Calculated properties

At the GGA-PBEsol level, V2ReCuAs2 (Imma) shows a calculated band gap of 0.00 eV. At the B3LYP level, tetragonal BiGa₂Rh₄Nb₄Sb (I-4, no. 82) shows a calculated band gap of 1.31 eV. At the GGA-PBEsol level, tetragonal ordered In₀.₅Ga₀.₅BN₂ (I-42m, no. 121) (uniaxial strain ∥ [001]: -1.6%) shows a calculated band gap of 2.07 eV. According to GW (G0W0@HSE06), ZnWO4 (P2/c) (-1.2% uniaxial strain along [001]) has a calculated band gap of 4.90 eV. According to vdW-DF-cx, monoclinic MoTa₂ (C2/m, no. 12) has a calculated band gap of 0.00 eV. According to HSE06, rhombohedral ordered Ba₀.₅Ca₀.₅S (R-3m, no. 166) has a calculated band gap of 3.09 eV. According to HSE06, monoclinic ordered K₀.₅Na₀.₅InI₂ (P2/m, no. 10) has a calculated band gap of 2.95 eV. According to HSE06, InSc2Zr (P4/mmm) has a calculated band gap of 0.00 eV. According to AK13, monoclinic Se (C2/m, no. 12) (at p = 1 GPa) has a calculated band gap of 0.72 eV. In the lab, Se (hexagonal (grey, metallic), P3121) at ambient pressure shows a band gap of 1.79 eV (300 K). At the HSE06 level, TeO3 (Pnma) shows a calculated band gap of 2.93 eV. Measurements on TeO3 (VF3-type rhombohedral (phase I, beta-TeO3), R-3c) find a band gap of 3.25 eV (powder). At the B1WC level, Ba6S5Te (C2/m) shows a calculated band gap of 2.74 eV. According to r²SCAN, double perovskite Sr2AlTaO6 (Fm-3m) (at 2.5 GPa) has a calculated band gap of 4.13 eV. According to BEEF-vdW, monoclinic Zr₂Te₃SeCl₄ (Cm, no. 8) (+1.5% shear deformation between [100] and [010]) has a calculated band gap of 0.72 eV. At the OFR2 level, RuSi (P4/nmm) shows a calculated band gap of 0.00 eV. Experiment gives RuSi (P213) a band gap of 0.31 eV (activated resistivity). At the HSE06+D3(BJ) level, monoclinic ZnPS₃ (C2/m, no. 12) shows a calculated band gap of 3.30 eV. In the lab, ZnPS3 (C2/m) shows an optical gap of 3.3 eV (taking the gap as direct, at room temperature, from a Tauc plot of absorption, on a single crystal). At the ωB97X level, trigonal ordered GaTe₀.₂₅S₀.₇₅ (P3m1, no. 156) ((0001) biaxial strain, ε = -0.75%) shows a calculated band gap of 5.10 eV. At the r2SCAN+D3(BJ)-ATM level, monoclinic In₄BAs₂PSb₂ (Cm, no. 8) ((001) biaxial strain, ε = -1.6%) (remark: doubtful: the gap is so narrow that the bands may be crossed or inverted) shows a calculated band gap of 0.12 eV. At the GW (G0W0@HSE06) level, monoclinic MgLiCsO₂ (C2/m, no. 12) shows a calculated band gap of 5.87 eV. According to GGA-PBEsol, monoclinic Hg₂PdRb₂Cl₈ (C2/m, no. 12) (+2.25% shear deformation between [010] and [001]) has a calculated band gap of 1.81 eV. According to WC, monoclinic Ga₂O₃ (uniaxial strain ∥ [100]: -2.4%) has a calculated band gap of 2.23 eV. In experiments on unstrained Ga2O3 (monoclinic, C2/m), the band gap is 4.9 eV. According to r2SCAN+rVV10, monoclinic NiPSe₃ (C2/m, no. 12) ((001) biaxial strain, ε = +3.6%) (remark: not the ground state) has a calculated band gap of 0.50 eV. In experiments on unstrained NiPSe3 (C2/m), the optical gap is 1.2 eV. According to HSE03, Ba2AuInO4 (P4/mmm) has a calculated band gap of 2.59 eV. According to WC, rhombohedral Ba₄N₂HCl (R-3m, no. 166) has a calculated band gap of 1.04 eV. At the DSH level, trigonal CdMg₂O₃ (P-3m1, no. 164) shows a calculated band gap of 4.91 eV. According to GGA-PBEsol, cubic GaCuYCa (F-43m, no. 216) has a calculated band gap of 0.00 eV. At the DSH level, tetragonal Zn₃BeTe₄ (I-42m, no. 121) (+2% biaxial (001) strain at constant perpendicular cell length) shows a calculated band gap of 2.84 eV. According to HSEsol, hexagonal AuPt₃ (P-6m2, no. 187) has a calculated band gap of 0.00 eV. At the GW (G0W0@HSE06) level, tetragonal BaNaTeF (P4/nmm, no. 129) shows a calculated band gap of 4.48 eV. At the HSE06 level, tetragonal Al₄BaGeSi₂ (P4/mmm, no. 123) shows a calculated band gap of 0.00 eV. At the HSE06 level, W2TiC2Si (Cm) shows a calculated band gap of 0.00 eV. At the HSE06 level, hexagonal BiAlNaH (P6₃mc, no. 186) shows a calculated band gap of 1.42 eV. According to HSE06, tetragonal PtMo (P4/nmm, no. 129) has a calculated band gap of 0.00 eV.